Relaxed structures from a DFT study of Au on Pb's site in Pb2ZrTiO6 (R3m)

They can include metastable forms and reference structures, such as a clean host or a free molecule. Learned potentials proposed many of the starting structures, and made any amorphous part.

A periodic cell (1 Au, 36 O, 11 Pb, 6 Ti and 6 Zr atoms, charge -3), relaxed in DD-RSH-CAM with forces of up to 0.11 eV/Å left:
60
Lattice="5.7339 -6.621 -4.7477 -2.867 8.2762 -4.7477 5.7339 6.621 4.7477" pbc="T T T"
O 4.219 2.425 -7.261
Ti 2.887 1.688 -6.183
O 5.674 -1.595 -5.408
O 7.023 5.604 -5.364
O 1.518 5.741 -5.392
O 4.315 5.672 -5.372
O 2.715 3.186 -5.06
O 4.122 0.778 -5.045
Pb 2.985 -1.517 -4.856
Pb 0.075 3.379 -4.859
Pb 5.9 3.504 -4.884
Zr 8.64 5.332 -4.002
Zr 5.828 0.032 -3.936
Zr 2.928 4.993 -3.942
O 1.425 9.128 -3.013
O 4.38 -1.029 -2.917
O 7.21 -1.044 -2.881
O 4.326 4.044 -2.855
O 7.101 4.075 -2.934
O 1.238 4.279 -2.906
O 2.726 6.735 -2.897
O 4.18 9.076 -2.884
O 5.676 1.682 -2.823
Pb 3.268 1.804 -2.649
Pb 8.663 2.18 -2.581
O 7.069 9.001 -2.572
Pb 5.668 -3.067 -2.517
Pb 0.278 6.515 -2.487
O 8.46 6.616 -2.539
Pb 5.912 6.753 -2.246
Ti 2.851 -1.715 -1.566
Ti 8.565 -1.534 -1.508
Ti 0.029 3.324 -1.532
Ti 5.812 3.377 -1.471
Ti 2.969 8.272 -1.514
O 3.131 -0.087 -0.607
O 4.374 2.514 -0.608
O 7.183 2.529 -0.586
O 9.991 2.627 -0.61
O 1.439 2.67 -0.584
O 1.393 7.451 -0.626
O 2.724 9.89 -0.643
O 8.47 -0.096 -0.511
O 5.705 4.951 -0.505
O 4.248 7.498 -0.521
O 4.528 12.273 -0.504
O 7.049 7.375 -0.39
Pb 5.587 0.12 -0.077
Pb 2.998 4.748 -0.028
Zr 2.497 1.403 0.75
Zr 8.72 1.606 0.87
Zr 5.8 6.628 1.147
O 2.925 3.211 1.697
O 4.189 10.714 1.791
O 8.72 3.325 1.882
O 4.154 5.626 1.853
O 7.408 5.684 1.852
O 5.69 8.494 1.865
Pb 5.3 2.999 2.085
Au 5.782 6.574 4.352

A periodic cell (1 Au, 36 O, 11 Pb, 6 Ti and 6 Zr atoms, charge +3), relaxed in DD-RSH-CAM with forces of up to 0.14 eV/Å left:
60
Lattice="5.7339 -6.621 -4.7477 -2.867 8.2762 -4.7477 5.7339 6.621 4.7477" pbc="T T T"
O 3.151 0.319 -7.928
O 1.93 2.552 -7.809
O 4.926 2.755 -6.728
Ti 2.826 1.632 -6.074
O 4.159 0.523 -5.355
O 4.263 5.53 -5.402
O 6.893 5.235 -5.274
O 1.272 5.776 -5.178
O 5.838 -1.777 -5.114
O 2.911 3.101 -4.993
Pb 5.383 3.627 -4.881
Au -2.254 8.612 -4.26
Zr 8.529 5.012 -3.991
Zr 5.591 -0.002 -3.916
Zr 2.675 4.966 -3.93
O 5.816 1.982 -3.389
O 4.57 4.231 -2.97
O 3.068 6.699 -2.898
O 1.808 9.135 -2.888
O -1.231 4.296 -2.848
Pb 5.94 -3.171 -2.732
O 7.165 -0.803 -2.735
O 4.205 -0.745 -2.652
Pb 8.306 1.91 -2.705
O 4.571 9.046 -2.707
O 7.355 4.097 -2.62
Pb -0.15 6.6 -2.55
Pb 5.464 6.702 -2.577
O 1.586 4.05 -2.492
Pb 2.56 1.654 -2.408
Ti 2.857 -1.807 -1.631
Ti 8.536 -1.563 -1.641
Ti -0.196 3.335 -1.621
Ti 5.701 3.389 -1.502
Ti 2.816 8.235 -1.509
O 4.255 2.421 -0.668
O 9.872 2.612 -0.703
O 4.239 12.205 -0.724
O 7.035 2.271 -0.607
O 1.519 7.316 -0.645
O 7.193 7.401 -0.597
O 4.328 7.348 -0.543
O 8.482 -0.212 -0.39
O 5.748 4.817 -0.443
Pb 2.609 5.047 -0.358
Pb 5.393 9.881 -0.392
O 1.159 2.115 -0.251
O 3.022 9.736 -0.337
O 2.438 -0.089 -0.223
Pb 8.404 4.991 -0.181
Pb 5.91 0.067 -0.129
Zr 8.745 1.598 0.729
Zr 3.09 1.733 0.953
Zr 5.604 6.654 0.951
O 2.741 3.526 1.684
O 8.658 3.4 1.859
O 7.206 5.699 1.861
O 5.762 8.422 1.889
Pb 5.783 3.528 2.142
O 4.298 5.654 2.127

A periodic cell (36 O, 12 Pb, 6 Ti and 6 Zr atoms), relaxed in HSE06 with forces of up to 0.10 eV/Å left:
60
Lattice="5.7339 -6.621 -4.7477 -2.867 8.2762 -4.7477 5.7339 6.621 4.7477" pbc="T T T"
O 4.19 2.479 -7.635
Ti 2.919 1.663 -6.243
O 5.743 -1.663 -5.33
O 4.29 0.85 -5.309
O 2.855 3.304 -5.331
O 1.403 5.817 -5.292
O 4.308 5.787 -5.336
O 7.16 5.807 -5.32
Pb 5.807 3.312 -4.752
Pb 0.053 3.359 -4.756
Zr 5.723 0.003 -3.884
Zr 2.922 4.957 -3.883
Zr 8.637 4.991 -3.878
O 7.216 -0.914 -2.893
O 4.175 -0.846 -2.877
O 5.786 1.744 -2.898
O 1.351 4.142 -2.885
O 4.403 4.054 -2.882
O 7.129 4.061 -2.887
O 2.859 6.702 -2.896
O 8.615 6.723 -2.886
O 1.503 9.004 -2.87
O 4.222 9.043 -2.899
O 7.202 9 -2.877
Pb 5.951 -3.308 -2.469
Pb 0.19 6.591 -2.466
Pb 2.854 1.64 -2.421
Pb 8.526 1.774 -2.44
Pb 5.811 6.748 -2.438
Ti 2.937 -1.662 -1.497
Ti 8.652 -1.618 -1.491
Ti 0 3.307 -1.485
Ti 5.716 3.339 -1.489
Ti 2.89 8.318 -1.497
O 2.804 0.001 -0.591
O 8.552 -0.016 -0.573
O 1.43 2.494 -0.581
O 4.314 2.463 -0.578
O 7.168 2.489 -0.587
O 10.047 2.468 -0.575
O 5.744 4.939 -0.572
O 1.464 7.417 -0.583
O 7.194 7.412 -0.578
O 4.314 7.457 -0.592
O 2.861 9.908 -0.57
O 4.305 12.403 -0.59
Pb 0.071 0.014 -0.013
Pb 5.823 0.002 -0.025
Pb 2.843 4.984 -0.012
Pb 8.554 5.032 -0.025
Zr 2.921 1.643 0.871
Zr 8.634 1.684 0.875
Zr 5.708 6.659 0.862
O 7.189 5.706 1.842
O 2.793 3.387 1.858
O 8.552 3.415 1.873
O 4.208 5.719 1.865
O 5.793 8.385 1.861
O 4.382 10.674 1.859
Pb 5.86 3.449 2.293

A periodic cell (36 O, 12 Pb, 6 Ti and 6 Zr atoms), relaxed in DD-RSH-CAM:
60
Lattice="5.7339 -6.621 -4.7477 -2.867 8.2762 -4.7477 5.7339 6.621 4.7477" pbc="T T T"
Pb 2.885 1.661 -9.469
O 4.182 2.454 -7.62
Ti 2.944 1.68 -6.224
O 5.782 -1.664 -5.339
O 4.282 0.839 -5.298
O 2.849 3.302 -5.309
O 1.409 5.814 -5.308
O 4.302 5.797 -5.334
O 7.143 5.803 -5.307
Pb 0.136 3.323 -4.742
Pb 5.863 3.318 -4.733
Zr 5.716 0.007 -3.877
Zr 2.965 4.959 -3.864
Zr 8.678 4.971 -3.867
O 4.215 -0.893 -2.874
O 7.215 -0.912 -2.891
O 5.817 1.74 -2.884
O 4.436 4.078 -2.859
O 7.154 4.057 -2.893
O 1.374 4.153 -2.899
O 2.826 6.719 -2.877
O 8.558 6.714 -2.879
O 1.501 9.042 -2.883
O 7.199 9.009 -2.88
O 4.201 9.079 -2.888
Pb 5.9 -3.224 -2.42
Pb 2.753 1.595 -2.407
Pb 8.469 1.753 -2.413
Pb 0.221 6.55 -2.432
Pb 5.936 6.719 -2.431
Ti 2.92 -1.67 -1.492
Ti 8.659 -1.621 -1.479
Ti -0.019 3.302 -1.487
Ti 5.692 3.337 -1.477
Ti 2.92 8.273 -1.49
O 2.843 0.004 -0.592
O 8.577 -0.016 -0.568
O 1.434 2.489 -0.592
O 4.333 2.491 -0.552
O 7.173 2.48 -0.59
O 10.064 2.487 -0.56
O 5.784 4.952 -0.565
O 1.463 7.447 -0.579
O 7.19 7.448 -0.587
O 4.305 7.476 -0.574
O 2.846 9.931 -0.593
O 4.302 12.424 -0.585
Pb 5.767 0.028 0.017
Pb 2.825 4.939 0.029
Pb 8.537 5.024 0.009
Zr 2.884 1.637 0.884
Zr 8.623 1.683 0.876
Zr 5.696 6.629 0.876
O 7.249 5.796 1.844
O 2.797 3.393 1.862
O 8.524 3.422 1.877
O 4.205 5.726 1.881
O 5.833 8.387 1.859
O 4.411 10.683 1.877
Pb 5.831 3.297 2.346

A periodic cell (1 Au, 36 O, 11 Pb, 6 Ti and 6 Zr atoms, charge -1), relaxed in HSE06:
60
Lattice="5.7339 -6.621 -4.7477 -2.867 8.2762 -4.7477 5.7339 6.621 4.7477" pbc="T T T"
O 4.199 2.491 -7.48
Ti 2.957 1.696 -6.248
O 5.765 -1.664 -5.341
O 1.392 5.803 -5.291
O 4.291 5.76 -5.338
O 7.109 5.768 -5.267
O 4.242 0.82 -5.244
O 2.788 3.28 -5.238
Pb 0.157 3.313 -4.78
Pb 5.885 3.332 -4.775
Zr 5.704 0.002 -3.89
Zr 2.977 4.954 -3.872
Zr 8.68 5.03 -3.89
O 4.201 -0.901 -2.869
O 7.188 -0.949 -2.888
O 5.827 1.721 -2.875
O 7.167 4.033 -2.902
O 1.357 4.18 -2.885
O 2.81 6.719 -2.873
O 1.476 9.033 -2.901
O 4.179 9.116 -2.896
O 4.425 4.059 -2.848
O 8.523 6.666 -2.769
O 7.134 8.994 -2.746
Pb 5.966 -3.22 -2.464
Pb 8.426 1.835 -2.472
Pb 0.248 6.516 -2.468
Pb 6.03 6.771 -2.475
Pb 2.731 1.571 -2.446
Ti 2.926 -1.703 -1.518
Ti 8.695 -1.604 -1.476
Ti -0.027 3.284 -1.495
Ti 5.672 3.324 -1.463
Ti 2.916 8.259 -1.487
O 2.801 -0.011 -0.597
O 1.45 2.531 -0.585
O 7.161 2.468 -0.583
O 10.041 2.507 -0.556
O 1.437 7.439 -0.577
O 2.804 9.919 -0.591
O 4.313 12.351 -0.6
O 8.518 -0.035 -0.528
O 4.321 2.462 -0.542
O 5.762 4.921 -0.519
O 7.151 7.411 -0.523
O 4.275 7.484 -0.535
Au 0.186 -0.105 -0.147
Pb 5.795 0.06 -0.007
Pb 2.814 4.887 0.014
Pb 8.517 5.05 -0.046
Zr 2.82 1.576 0.869
Zr 8.705 1.647 0.852
Zr 5.689 6.619 0.882
O 2.779 3.368 1.845
O 8.507 3.402 1.862
O 4.179 5.72 1.901
O 7.232 5.773 1.861
O 5.847 8.38 1.881
O 4.383 10.667 1.87
Pb 5.894 3.202 2.271

A periodic cell (1 Au, 36 O, 11 Pb, 6 Ti and 6 Zr atoms, charge +1), relaxed in HSE06 with forces of up to 0.13 eV/Å left:
60
Lattice="5.7339 -6.621 -4.7477 -2.867 8.2762 -4.7477 5.7339 6.621 4.7477" pbc="T T T"
O 4.267 2.371 -7.7
O 2.998 -0.019 -7.405
Ti 2.812 1.624 -6.181
O 5.68 -1.681 -5.344
O 4.336 0.924 -5.301
O 2.822 3.295 -5.321
O 1.448 5.847 -5.279
O 4.308 5.813 -5.304
O 7.138 5.772 -5.293
Pb 5.759 3.355 -4.77
Pb 2.881 8.126 -4.773
Au 5.772 -5.252 -4.25
Zr 5.7 0.038 -3.92
Zr 2.857 4.907 -3.878
Zr 8.563 5.081 -3.863
O 7.283 8.945 -2.966
O 4.246 -0.9 -2.874
O 7.195 -0.904 -2.907
O 5.802 1.749 -2.86
O 4.427 4.124 -2.883
O 7.09 4.108 -2.899
O 2.963 6.692 -2.874
O 1.382 4.064 -2.808
O 1.52 9.007 -2.833
O 4.23 9.073 -2.843
Pb 2.749 1.512 -2.459
Pb 8.5 1.552 -2.491
Pb -0.243 6.753 -2.538
Pb 5.726 -2.942 -2.369
Pb 5.621 6.501 -2.446
Pb 2.957 11.529 -2.366
Ti -0.034 3.472 -1.711
Ti 2.828 -1.631 -1.451
Ti 8.663 -1.649 -1.477
Ti 5.74 3.297 -1.507
Ti 2.847 8.243 -1.47
O 2.962 -0.008 -0.588
O 8.446 -0.005 -0.619
O 10.127 2.333 -0.593
O 1.399 2.36 -0.58
O 4.324 2.511 -0.569
O 7.214 2.533 -0.582
O 5.76 4.966 -0.579
O 4.321 7.444 -0.561
O 2.908 9.913 -0.573
O 1.492 7.428 -0.525
O 7.163 7.491 -0.54
O 4.347 12.371 -0.547
Pb 5.659 9.803 -0.152
Pb 8.544 4.91 -0.009
Pb 2.821 4.995 -0.004
Zr 8.518 1.613 0.837
Zr 3.027 1.685 0.855
Zr 5.703 6.599 0.909
O 5.778 8.384 1.791
O 2.878 3.398 1.864
O 8.592 3.367 1.86
O 4.159 5.77 1.882
O 7.284 5.765 1.889
O 4.383 10.68 1.864

A periodic cell (1 Au, 36 O, 11 Pb, 6 Ti and 6 Zr atoms, charge -1), relaxed in DD-RSH-CAM with forces of up to 0.12 eV/Å left:
60
Lattice="5.7339 -6.621 -4.7477 -2.867 8.2762 -4.7477 5.7339 6.621 4.7477" pbc="T T T"
O 4.214 2.471 -7.48
Ti 2.963 1.696 -6.249
O 5.769 -1.671 -5.347
O 2.814 3.279 -5.252
O 1.371 5.79 -5.3
O 4.283 5.778 -5.343
O 7.101 5.771 -5.276
O 4.232 0.815 -5.241
Pb 0.161 3.312 -4.757
Pb 5.9 3.32 -4.751
Zr 5.703 -0.001 -3.893
Zr 2.983 4.953 -3.87
Zr 8.683 5.029 -3.888
O 4.202 -0.905 -2.865
O 7.187 -0.948 -2.897
O 5.826 1.726 -2.889
O 7.175 4.034 -2.902
O 4.434 4.068 -2.851
O 1.369 4.168 -2.891
O 2.81 6.718 -2.879
O 1.49 9.042 -2.908
O 4.185 9.112 -2.897
O 8.521 6.666 -2.776
O 7.142 9 -2.757
Pb 0.25 6.496 -2.462
Pb 6.038 6.771 -2.465
Pb 5.96 -3.202 -2.446
Pb 2.744 1.567 -2.412
Pb 8.426 1.821 -2.447
Ti 2.916 -1.692 -1.51
Ti 8.696 -1.605 -1.476
Ti -0.03 3.273 -1.494
Ti 5.671 3.328 -1.47
Ti 2.915 8.253 -1.491
O 2.82 -0.017 -0.593
O 1.435 2.509 -0.591
O 4.317 2.468 -0.562
O 7.154 2.461 -0.594
O 10.034 2.512 -0.57
O 1.435 7.448 -0.587
O 2.814 9.915 -0.6
O 4.295 12.369 -0.617
O 8.539 -0.032 -0.54
O 5.758 4.916 -0.526
O 7.148 7.414 -0.538
O 4.269 7.479 -0.546
Au 0.115 -0.085 -0.103
Pb 5.796 0.066 0.006
Pb 2.824 4.877 0.037
Pb 8.518 5.051 -0.024
Zr 2.818 1.564 0.88
Zr 8.701 1.652 0.862
Zr 5.685 6.625 0.875
O 2.767 3.366 1.839
O 7.237 5.793 1.846
O 8.5 3.409 1.857
O 4.184 5.715 1.904
O 5.829 8.38 1.881
O 4.402 10.688 1.859
Pb 5.902 3.2 2.285

A periodic cell (1 Au, 36 O, 11 Pb, 6 Ti and 6 Zr atoms, net moment 1 μB), relaxed in DD-RSH-CAM with forces of up to 0.16 eV/Å left:
60
Lattice="5.7339 -6.621 -4.7477 -2.867 8.2762 -4.7477 5.7339 6.621 4.7477" pbc="T T T"
O 4.126 2.574 -7.567
Ti 2.857 1.713 -6.202
O 4.28 5.789 -5.355
O 5.735 -1.662 -5.339
O 4.231 0.86 -5.29
O 2.836 3.308 -5.28
O 7.094 5.747 -5.34
O 1.374 5.813 -5.343
Pb 5.743 3.257 -4.751
Pb 0.043 3.373 -4.722
Au -1.808 7.642 -4.306
Zr 5.699 0.008 -3.908
Zr 8.552 4.908 -3.883
Zr 2.942 5 -3.891
O 4.172 -0.894 -2.9
O 7.204 -0.881 -2.901
O 5.757 1.732 -2.905
O 4.368 4.046 -2.877
O 7.071 4.048 -2.869
O 1.343 4.184 -2.912
O 2.79 6.723 -2.872
O 4.19 9.045 -2.899
O 1.473 9.073 -2.904
O 8.443 6.678 -2.827
O 7.079 9.016 -2.677
Pb 5.933 -3.281 -2.471
Pb 5.886 6.835 -2.452
Pb 8.451 1.675 -2.376
Pb 2.787 1.751 -2.413
Pb 0.315 6.45 -2.403
Ti 2.979 -1.714 -1.658
Ti 8.644 -1.61 -1.471
Ti -0.051 3.253 -1.466
Ti 5.703 3.362 -1.481
Ti 2.924 8.318 -1.498
O 2.779 0.032 -0.662
O 8.51 -0.005 -0.563
O 4.282 2.475 -0.578
O 7.115 2.472 -0.584
O 1.439 2.576 -0.602
O 1.449 7.434 -0.577
O 4.287 7.49 -0.567
O 2.82 9.917 -0.569
O 4.239 12.405 -0.634
O 10.006 2.524 -0.548
O 5.732 4.936 -0.549
O 7.171 7.407 -0.525
Pb 8.495 5.055 -0.104
Pb 5.772 0.119 0.012
Pb 2.819 5.008 0.004
Zr 8.693 1.64 0.885
Zr 2.881 1.699 0.861
Zr 5.701 6.657 0.899
O 2.769 3.421 1.847
O 7.194 5.694 1.807
O 8.549 3.413 1.865
O 4.194 5.713 1.883
O 5.78 8.411 1.88
O 4.345 10.708 1.853
Pb 5.747 3.462 2.288
